Mg1 S4 Se2 Zn5 (space group P3m1, No. 156) (-2% (0001) biaxial strain) was studied in HSE06, where its theoretical band gap equals 2.77 eV.

scandium tantalate (ScTaO4) (space group C2/c, No. 15) was studied in PBEsol, where its volume equals 10.9 Å³/atom.

Within HSE06, yttrium nickel silicide (YNiSi) (space group P6_3/mmc, No. 194) is found to have an enthalpy of formation of -0.83 eV per atom.

Within PBEsol, Tl3VSe2S2 (space group Fmm2) (remark: doubtful) is found to have a static dielectric constant κ of 23.5.

Within PBEsol, strontium iridium aluminum silicide (SrIrAl4Si2) (space group P4/mmm, No. 123) is found to have a lowest zone-center optical phonon frequency (negative if imaginary) of 90.77 cm-1, a phonon contribution to the basal-plane electrical resistivity at room temperature of 24.77 micro-ohm cm, a phonon contribution to the c-axis resistivity at room temperature of 36.24 micro-ohm cm, a λ of 0.300 and a mean free path le of conduction electrons at room temperature of 11.48 nm.

Within SevenNet-0 (machine-learned potential), Ta2CoRu5 (space group I4/mmm) is found to have a G_VRH of 38.96 GPa, a modulus of elasticity (Hill average) of 111.4 GPa, a frequency of the highest optical mode at Γ in the computed cell of 234.6 cm-1, a ΔE_mix vs. Pm-3m TaCo3 and Pm-3m TaRu3 of 32.95 meV atom⁻¹, a polycrystalline Poisson's ratio ν (Hill average) of 0.430 and a longitudinal sound speed in the polycrystalline material of 4.896 km/s.

magnesium zinc telluride (MgZn4Te5) (space group I-4m2, No. 119) was studied in PET-MAD-S 1.6 (machine-learned potential), where its G_VRH equals 21.42 GPa, its modulus of elasticity (Hill average) equals 55.31 GPa, its C11 equals 78.59 GPa, its C12 equals 18.74 GPa, its C13 equals 34.71 GPa and its C33 equals 63.84 GPa.

the Ag-Au-In compound AgAuIn2 (space group Amm2, No. 38) was studied in PBEsol (remark: without LO-TO splitting), where its highest Γ-point phonon frequency equals 155 cm-1.

zircon-type LuVO4 (space group I41/amd) was studied in PET-MAD-S 1.6 (machine-learned potential), where its volume equals 12.7 Å³/atom. When it is measured, the volume is 12.80 Å³/atom (298 K, diffraction).

Within DD-r²SCANH+SOC, Li2 Si1 Te3 (space group Cc, No. 9) is found to have a theoretical minimum direct band gap of 2.720 eV.

Within PBEsol, the Co-Ti-Al compound Co2TiAl (space group P4/mmm, No. 123) is found to have a magnetic moment per atom of 0.17 μB per atom. Experimentally, Co2TiAl (Heusler) has a saturation moment per atom of 0.185 μB.

In3AlAs2Sb2 (space group P3m1) was studied in GAM, where its volume equals 32.8 Å³/atom.

Ba2As2O7 (space group Imma) was studied in SevenNet-l3i5 (machine-learned potential), where its enthalpy of formation equals -1.73 eV per atom.

the Fe-Al compound Fe2Al3 (space group P-3m1, No. 164) was studied in HSE06 (remark: not the ground state), where its enthalpy of formation equals -0.11 eV per atom.

InAl5As6 (space group C222) was studied in PBEsol, where its bulk modulus B equals 69 GPa.

Ti3Al (space group I4/mmm) (on the lattice of Ti3In) was studied in r2SCAN, where its average nearest-neighbor distance equals 2.865 Å and its Al-site bond length averaged over the 12 nearest neighbours equals 2.945 Å.

Within LDA, Al1 Ca2 Ge1 (space group Cmcm, No. 63) is found to have a volume of 22.3 Å³/atom.

Within CAM-B3LYP, Cu2 O3 Si1 (space group Cmc2_1, No. 36) (+0.8% (100) biaxial strain) is found to have a theoretical minimum direct band gap of 5.982 eV.

strontium vanadium palladium sulfide (SrV2PdS8) (space group P-3, No. 147) was studied in PET-MAD-S 1.6 (machine-learned potential), where its volume equals 21.7 Å³/atom.

Within RPA@r²SCAN, the Zn-Li compound ZnLi3 (space group I4/mmm, No. 139) (remark: doubtful: it includes the strain energy of another functional's geometry) is found to have an enthalpy of formation of -0.07 eV per atom.

Within PBEsol, Cd5 Mg2 S1 Te6 (space group R3m, No. 160) (+1.2% (0001) biaxial strain) (remark: without LO-TO splitting) is found to have a highest Γ-point phonon frequency of 353 cm-1.

Al2 As3 Na6 P1 (space group Cm, No. 8) was studied in PBEsol (remark: doubtful), where its static dielectric constant κ equals 17.5.

Within RPA@r²SCAN, aluminum phosphide (AlP) (space group P4_2/mnm, No. 136) is found to have an energy difference ΔE with respect to the zincblende phase of 82.49 meV atom⁻¹.

vanadium nitride (V6N) (space group P-31m, No. 162) was studied in optB88-vdW, where its theoretical band gap equals 0.00 eV.

As1 Cu3 Te4 (space group P-43m, No. 215) (under 0.5 GPa pressure) was studied in PBEsol (remark: without LO-TO splitting), where its highest Γ-point phonon frequency equals 200 cm-1.

Mg3 Se1 Te3 Zn1 (space group Cm, No. 8) (+1.5% biaxial (100) strain at constant perpendicular cell length) was studied in DSH, where its theoretical band gap equals 3.03 eV.

In1 Sb2 Sc1 Se6 (space group Pm, No. 6) was studied in r²SCAN+D3(BJ), where its mean Sc–neighbor distance (6 nearest neighbors) equals 2.733 Å and its mean In–neighbor distance (6 nearest neighbors) equals 2.785 Å.

strontium calcium titanium nitride (SrCaTi2N4) (space group P4mm, No. 99) was studied in PBEsol, where its C13 equals 79.80 GPa, its C33 equals 207.5 GPa, its C44 equals 50.57 GPa and its polycrystalline Poisson's ratio ν (Hill average) equals 0.381.

Within PBEsol, Cu1 Ge1 P2 (space group I-42d, No. 122) is found to have a C33 of 125.4 GPa, a C44 of 29.93 GPa and a polycrystalline Poisson's ratio ν (Hill average) of 0.402.

the Mg-Y-Ag-Au compound Mg2Y2AgAu3 (space group I4mm, No. 107) was studied in vdW-DF, where its electronic density of states near the Fermi level (within about 0.2 eV) equals 0.533 states/eV per atom.

Within OFR2, the Pt-Al compound PtAl (space group P4/nmm, No. 129) is found to have an enthalpy of formation of -0.95 eV per atom. When PtAl (P213) is measured, the formation enthalpy is -47.95 kcal/mol (298 K).

Within PBEsol, the Co-Fe-Sn compound Co2FeSn3 (space group Cmmm, No. 65) (remark: not the ground state) is found to have a calculated density of 8.833 g/cm^3, an average nearest-neighbor distance of 2.596 Å, an a-axis lattice constant of 5.248 Å, a b-axis lattice constant of 8.981 Å, a length of lattice vector c of 4.227 Å and a Co-site bond length averaged over the 10 nearest neighbours of 2.603 Å.